Calculated properties

With HSE06@PBE, we obtain for SiWO₅ (space group I4mm) a computed energy band gap of 3.5 eV.
With LDA (VWN), we obtain for WMoSb₂Cl₂ (space group P6̄m2) a computed energy band gap of 0.0 eV.
Calculations on SnSiO₄ (space group Cmmm) (-1.2% equibiaxial strain in (010)) with HSEsol yield a computed energy band gap of 4.3 eV.
With GW (G₀W₀@PBE), we obtain for MoSTe (space group R3m) a computed energy band gap of 0.8 eV.
Calculations on ScInAlN3 (space group P3m1) with HSEsol yield a computed energy band gap of 2.9 eV.
Calculations on AlSiGeTaO₈ (space group I4̄m2) (+1% equibiaxial strain in (001)) with r2SCAN yield a computed energy band gap of 4.2 eV.
Calculations on MnNi₃ (space group P4/mmm) (uniaxial strain ε = +1.6% along [001]) with PBE yield a computed energy band gap of 0.0 eV. In the lab, unstrained MnNi3 (ordered fcc, Pm-3m) shows a band gap of 0 eV (metallic, no gap).
Calculations on CSi₇ (space group Amm2) with PBE yield a computed energy band gap of 0.0 eV.
Calculations on TiN (uniaxial strain ε = +0.5% along [111]) with PBEsol yield a computed energy band gap of 0.0 eV. Experiment gives unstrained TiN (rock-salt (B1), Fm-3m) a band gap of 0 eV (a metal, no gap).
With PBEsol, we obtain for NbZr3O8 (space group R-3m) (at 5 GPa) a computed energy band gap of 0.0 eV.
With HSE06, we obtain for HgZnSTe (space group P3m1) a computed energy band gap of 0.0 eV.
With HSE06, we obtain for 1T-HfSe2 (space group P-3m1) a computed energy band gap of 0.9 eV. In the lab, it shows a band gap of 1.1 eV.
With PBEsol, we obtain for a sheet of Cr₄S₃OBr₄ (biaxial strain ε∥ = +2%) a computed energy band gap of 0.3 eV.
With PBE, we obtain for WMoO₆ (space group Amm2) (-2% equibiaxial strain in (001)) a computed energy band gap of 1.8 eV.
With HSE06@PBE, we obtain for a sheet of ZrSe2 (+3% uniaxial strain in its plane, at right angles to a shortest lattice vector) a computed energy band gap of 1.3 eV.
With GW (G₀W₀@PBEsol), we obtain for wurtzite BeTe (space group P63mc) (-1.5% biaxial strain in the (0001) plane) a computed energy band gap of 2.9 eV. When unstrained BeTe (F-43m) is measured, the band gap is 2.8 eV.
Calculations on HfTi₂NbSi₈ (space group Amm2) with r2SCAN yield a computed energy band gap of 0.0 eV.
Calculations on Na₅AgF₆ (space group P2/m) (uniaxial strain ε = +1.6% along [100]) with PBEsol yield a computed energy band gap of 2.3 eV.
With AM05, we obtain for MoPbS₄ (space group Cmmm) a computed energy band gap of 0.0 eV.
Calculations on Al₅PAs₂Sb₂ (space group Cm) with PBE+D3(BJ) yield a computed energy band gap of 0.9 eV.
With r2SCAN, we obtain for fluorite-type NiSi₂ (uniaxial strain ε = +1.5% along [001]) a computed energy band gap of 0.0 eV.
With HSE06@PBE, we obtain for Na3AgO (space group Pm-3m) a computed energy band gap of 0.5 eV.
Calculations on MgMnF₄ (space group Cmmm) (uniaxial strain ε = +3% along [010]) with LDA (VWN) yield a computed energy band gap of 2.0 eV.
With r2SCAN+rVV10, we obtain for FeCl2 (space group C2/m) (remark: not the ground state) a computed energy band gap of 0.5 eV.
Calculations on Ca3TaCAs2 (space group P-6m2) with PBEsol yield a computed energy band gap of 0.0 eV.
With LDA, we obtain for GeBiSb₃Te₇ (space group P3m1) a computed energy band gap of 0.1 eV.
Calculations on BaHgSe₂ (space group R3̄m) with PBE yield a computed energy band gap of 1.7 eV. When BaHgSe2 (Pmc21) is measured, the band gap is 1.56 eV (optical diffuse reflectance spectroscopy).
Calculations on SnO (space group C2/m) with SCAN yield a computed energy band gap of 0.0 eV. Measurements on SnO (P4/nmm) find a band gap of 0.7 eV.
With HSE06@PBE, we obtain for beta-quartz GeO₂ a computed energy band gap of 4.9 eV. Experimentally, GeO2 (rutile, P42/mnm) has a band gap of 4.68 eV.
With rSCAN, we obtain for Hf₃TiO₈ (space group P4̄3m) a computed energy band gap of 3.8 eV.
Calculations on Sr₂ZrTiO₆ (space group I4/m) (shear strain of +3.6% between the [100] and [001] directions) with WC yield a computed energy band gap of 2.6 eV.
With HSE06@PBE, we obtain for a sheet of GaS (uniaxial ΔL/L0 = +0.75% along the in-plane direction orthogonal to a shortest lattice vector) a computed energy band gap of 3.3 eV.